PBEsol gives trigonal GaBP₂ (P3m1) ((0001) in-plane biaxial strain of +1%) an εzz (z normal to the (0001) plane) of -0.256 %.

PBE+D3(BJ) gives hexagonal WMoS₄ (P6̄m2) a volume per atom of 17.3 Å³ per atom.

LAK gives tetragonal InGaAs₂ (P4/mmm) (same cell size and shape as InGaSb₂) a DOS within ~0.2 eV of EF of 0.366 states/eV per atom and a Fermi velocity averaged over the Fermi surface of 9.262 10⁵ m/s.

r2SCAN predicts that trigonal TaSi₃C₂Ge₂ (P3m1) has a DOS within ~0.2 eV of EF of 0.345 states/eV per atom.

r2SCAN+rVV10 gives tetragonal Pb₂ZrTiO₆ (P4mm) a volume per atom of 13.6 Å³ per atom.

MACE-MPA-0 (machine-learned potential) gives ScRe6Ge6 (P6/mmm) a shear modulus (VRH average) of 53.38 GPa, an aggregate Young's modulus Y (VRH) of 147.7 GPa, an elastic tensor component C11 of 299.4 GPa, an elastic tensor component C12 of 191.0 GPa, an elastic tensor component C13 of 128.7 GPa and an elastic tensor component C33 of 397.7 GPa.

HSE06 predicts that tetragonal LiCuCl₂ (P4/mmm) has a computed lowest direct band-gap energy E_dir of 3.509 eV.

optB88-vdW gives FeC2N2S2 (P-1) a maximum spin magnetic moment on a single atom of 1.820 Bohr magnetons. Experiment gives FeC2N2S2 (C2/m) an ordered moment of 4.95 μB (for Fe, 10 K, neutron powder diffraction).